crystal, space group, case, method, remark, result, measured
orthorhombic CoNiSi2, Pmc2_1, "(010) surface, slab thickness = 17.2 Å", DFT-PBE, doubtful: it includes the strain energy of another functional's geometry, surface energy σ 3.10 J/m², -
calcium oxide, -, "(001) surface, slab thickness = 14.5 Å", HSE06@PBE, -, theoretical min. direct gap 4.324 eV, "bulk CaO (NaCl structure, Fm-3m): smallest direct gap = 6.88 eV (2 K, at X)"
monoclinic Bi3SbSeTe5, Cm, "nanosheet, layer number N = 1", PBE+D3(BJ), -, cleavage energy 0.42 J/m², -
NbSe2, -, "As substituting for Se in a sheet, 5.56% As", DFT-PBEsol, "doubtful: the cells may differ in a second way, such as a distortion that only some of them made, so their differences needn't come from the stated change", work function φ 5.53 eV, -
monoclinic TiNbAl6, C2/m, "neutral Vac_{Al} center (next to 8 Al, 3 Nb and 1 Ti), 24 atoms per supercell, pure elements as reference", DFT (LDA), doubtful: it includes the strain energy of another functional's geometry, formation enthalpy 2.95 eV, -
rhombohedral ScInAl2O6, R3, "neutral Vac_{Al} center (site 2 of 2), supercell size: 40 atoms", DFT (LDA), -, theoretical largest energy gap near the Fermi level 3.223 eV; theoretical HOMO-LUMO energy gap ΔEHL 0.000 eV, -
copper monotelluride, -, nanosheet, DFT-PBEsol, -, work function φ 4.47 eV, -
orthorhombic K2GeAs2, Ibam, -, DFT-r2SCAN, -, lattice constant a 7.020 Å; unit cell dimension b 13.39 Å; unit-cell edge length c 6.569 Å, "a = 7.028, b = 13.292, c = 6.548 Å (diffraction, on the paper's own axes)"
AuAl, P21/m, "(010) surface, 7.0 Å film", DFT-PBE, -, work function φ 4.23 eV, -
trigonal HfSTe, P3m1, "As_{S} center, 1 out of 9", PBE+D3(BJ), -, lattice constant a 3.731 Å; unit-cell edge length c 6.262 Å; average of the 3 shortest interatomic distances from the doping site 2.612 Å; change in average atomic volume 0.185 %, -
NiPt, -, "(110) surface slab, ~8 Å thick ({100} of the parent cubic lattice), outermost Pt replaced by Au", DFT-PBEsol, -, mean nearest-neighbour distance 2.550 Å; height difference Δz between the highest and lowest atoms 5.932 Å; nearest-neighbour separation between a substitutional atom and the host film 2.618 Å, -
t-hafnium oxide, -, "(100) surface, slab thickness = 3.5 Å", HSE06@PBE, -, theoretical energy band gap 5.71 eV, bulk HfO2 (phase not stated): band gap = 5.68 eV (approximate value)
trigonal lithium zirconium nitride, P-3m1, "neutral Vac_{Zr} center, supercell size: 45 atoms", DFT-HSE06, "doubtful: the moment doesn't fit the electron count, so bands are partly filled on this k-mesh", theoretical largest energy gap near the Fermi level 1.843 eV; theoretical HOMO-LUMO energy gap ΔEHL 0.000 eV; total magnetization of the cell 3.75 μB; largest atomic spin magnetic moment 0.387 μB, -
SnGe7Si2, Cm, "neutral Sn vacancy, 40-atom cell", SCAN, -, density of states within about 0.4 eV of the Fermi energy 0.160 states/eV per atom, -
Ge3Si, P63mc, -, PBE0@PBE, -, theoretical largest energy gap near the Fermi level 1.541 eV; theoretical HOMO-LUMO energy gap ΔEHL 1.541 eV, -
SiGe, Cm, -, HSE06@PBE, -, theoretical largest energy gap near the Fermi level 1.070 eV; theoretical HOMO-LUMO energy gap ΔEHL 1.070 eV, "Si0.5Ge0.5 (alloy, amorphous): optical gap = 1.43 eV (film, hydrogenated a-Si,Ge:H, about 50 at.% Ge, magnetron sputtered, Tauc plot)"